Computed values

At the DFT (r2SCAN) level, Ru<sub>5</sub>Mn (#189) shows a volume of 13.4 Å³/atom.

At the DFT (r2SCAN) level, AgMgCa (#189) shows a nearest neighbours (Mg–Ag) of 2.88 Å and a nearest neighbours (Ca–Ag) of 3.15 Å.

According to DFT (r2SCAN), RhIr8 (I4/mmm) has a volume of 14.1 Å³/atom.

At the DFT (r2SCAN) level, Ru<sub>2</sub>Mg<sub>3</sub>Y<sub>2</sub> (#12) shows a mean Bader basin volume (Y) of 17.5 Å³, a mean Bader basin volume (Mg) of 11.0 Å³ and a mean Bader basin volume (Ru) of 42.4 Å³.

According to r2SCAN+rVV10, AgTl<sub>2</sub>KCl<sub>4</sub> (#74) has a band centre from the valence band top (filled shells, Ag 4d) of -1.75 eV, an electrons per atom (filled shells, Cl 3p) of 5.6 and a band centre from the valence band top (filled shells, Cl 3p) of -2.37 eV.

According to DFT (r2SCAN), Na3SrB5O10 (P-1) has an energy above hull of 0.0 meV/atom, a cohesive energy of 6.00 eV/atom and a density of 2.78 g/cm³.

According to r2SCAN+rVV10, Nb2NiS6 (C2/m) has a colour CIELAB (L*) of 66, a colour CIELAB (a*) of 0.00, a colour CIELAB (b*) of 1 and a colour CIELAB (C*) of 1.

At the DFT (r2SCAN) level, Pt<sub>3</sub>Ti<sub>2</sub>Hf<sub>3</sub> (#193) shows a volume of 18.0 Å³/atom.

According to DFT (r2SCAN), Ca2Rh3PtGe4 (P-4m2) has a reflectance (450 nm) of 46 %, a reflectance (550 nm) of 52 %, a reflectance (633 nm) of 65 % and a reflectance (650 nm) of 66 %.

At the DFT (r2SCAN) level, Al<sub>4</sub>CuPt<sub>3</sub>Ca<sub>2</sub> (#115) shows a states at the Fermi level of 0.45 per eV per atom.

At the hybrid DFT (HSE06) level, Sc<sub>6</sub>SiS<sub>4</sub> (#63) shows a theoretical band gap of 0.00 eV.

At the hybrid DFT (HSE06) level, BaH<sub>2</sub>TeO<sub>2</sub>F<sub>4</sub> (#31) shows a theoretical band gap of 6.38 eV. Measurements on it find an optical gap of 5.9 eV.

According to DFT (r2SCAN), Ir<sub>9</sub>CoTi<sub>2</sub> (#123) (remark: metallic, and in good metals electrons carry most of the heat) has a bulk over shear modulus of 1.78, a longitudinal sound speed of 5.49 km/s, a transverse sound speed of 3.12 km/s, a mean sound speed of 3.46 km/s, a Debye temperature of 427 K and a minimum lattice thermal conductivity of 1.1 W/(m K).

According to r2SCAN+rVV10, MgSb2Te4 (C2/m) has an electron mass (along c) of 0.11 m_e, an electron mass (along b) of 0.14 m_e and an electron mass (normal to the bc plane) of 0.44 m_e.

At the DFT (r2SCAN) level, Cu<sub>7</sub>Pt<sub>4</sub> (#1) shows a states at the Fermi level of 0.41 per eV per atom.

According to r2SCAN+rVV10, Pa<sub>2</sub>CuTl<sub>2</sub>S<sub>6</sub> (#12) has a nearest neighbours (Cu–S) of 2.22 Å, a nearest neighbours (Pa–S) of 2.64 Å and a nearest neighbours (Tl–S) of 3.10 Å.